Simulation summary

## trigonal CoAuIn3 (space group P3m1, #156), neutral gold self-interstitial, pure-element reservoirs, 30-atom supercell
DFT-PBEsol results
formation energy: 1.08 eV

## tetragonal PbSe2 (lead diselenide) (space group I4/mcm, #140), vanadium on the lead site, dopant: V, 25%
DFT (LDA) results
calculated gap between filled and empty levels: 0.000 eV

## orthorhombic BaZn2AlGa4 (space group Immm, #71)
PET-MAD-S 1.6 (machine-learned potential) results
remark: doubtful: the cell and its end members may not have kept one structure
energy of mixing from BaZn2Al5 and BaZn2Ga5 in the Immm structure: -6.417 meV/atom

## CoIn5 (space group I4/mcm), Ni substituting for Co, 1 in 4
rMS-RPBEl results
remark: doubtful: it includes the strain energy of another functional's geometry
substitution energy: -0.59 eV

## cubic Fe7InN2 (space group Fm-3m, #225), silicon on the indium site, 1/4 substitution
DFT-r2SCAN results
remark: doubtful
net spin moment of the cell: 69.44 μB

## orthorhombic CuGeO3 (space group Pmma), Se substituting for Ge, 25% Se
Hartree-Fock results
remark: not the ground state
net spin moment of the cell: 4 μB
largest spin moment on one atom: 0.940 μB

## PdCu3Ga3 (space group P63/m), (0001) surface, 10.4 Å film
rev-vdW-DF2 results
calculated band gap: 0.00 eV

## cubic MnFeNiGa (space group F-43m, #216)
DFT-HSE06 results
density of states within about 0.2 eV of the Fermi level: 0.809 states/eV per atom
spin polarisation near the Fermi level: -66.52 %
largest spin moment on one atom: 3.655 μB

## trigonal Pd2PtF9 (space group P321, #150)
r²SCAN-L results
density of states within about 0.4 eV of the Fermi level: 0.473 states/eV per atom

## monoclinic Fe2Co3Ni2 (space group C2/m, #12)
TM results
net magnetic moment: 1.67 μB per atom

## SrNiGeN (space group P4/nmm)
DFT-r2SCAN results
volume: 16.3 Å³ per atom

## KRb5Au2Br4 (space group C2/m)
MACE-MPA-0 (machine-learned potential) results
transverse speed of sound in a polycrystal: 1.302 km/s
elastic Debye temperature: 124.6 K

## IrCo6Pt (space group P-6m2), neutral Pt-on-Co antisite (site 1 of 2), 24-atom cell, from the pure elements
DFT-r2SCAN results
formation energy: 0.09 eV

## γ-nickel
MGGAC results
density of states within about 0.4 eV of the Fermi level: 1.113 states/eV per atom
spin polarisation near the Fermi level: -75.91 %
largest spin moment on one atom: 0.771 μB
experiment: ordered moment = 0.62 μB (for Ni, neutron scattering)

## (101) tetragonal La3Ti2N6 surface (space group I4/mmm, #139), 3.9-Å-thick slab
DFT-PBEsol results
surface energy: 1.18 J/m²

## hexagonal TiNb3S6 (space group P6_322, #182), lead on the titanium site, 1/4 substitution
MS-B86bl results
density of states within about 0.4 eV of the Fermi level: 0.265 states/eV per atom
spin polarisation near the Fermi level: 66.30 %
net spin moment of the cell: 2.26 μB
largest spin moment on one atom: 0.888 μB

## thortveitite-type indium disilicate, tellurium on the indium site, 1/10 substitution
DFT-r2SCAN results
remark: doubtful: a missing or small moment may come from starting with too little spin, or none
mean distance from the doped site to its 6 nearest neighbours: 2.364 Å

## monoclinic LiLaC2N4 (space group P2_1/m, #11), cadmium on the lithium site, 1/4 substitution
MACE-MPA-0 (machine-learned potential) results
substitution energy: 2.86 eV

## γ′-TaCo3, bismuth on the tantalum site, 1/8 substitution
rev-vdW-DF2 results
density of states within about 0.4 eV of the Fermi level: 1.127 states/eV per atom

## IrPtSi (space group F-43m), (110) surface, 11.9 Å film
DFT-r2SCAN results
work function: 5.13 eV

## tetragonal SrPt3Ga4 (space group P4/mmm, #123)
BEEF-vdW results
elastic constant C33: 112.3 GPa
elastic constant C44: 23.87 GPa
Poisson's ratio (Hill average): 0.390

## tetragonal Zr4GaSi (space group I422, #97)
DFT-r2SCAN results
density of states within about 0.4 eV of the Fermi level: 0.777 states/eV per atom

## (110) tetragonal HfTiMnRh surface (space group P4mm, #99), 8.7-Å-thick slab
DFT-r2SCAN results
remark: doubtful
work function: 4.15 eV

## Fe4PtPd3 (space group Cmmm), neutral Pt vacancy, 32-atom cell, from the pure elements
PET-OMat-S (machine-learned potential) results
formation energy: 2.67 eV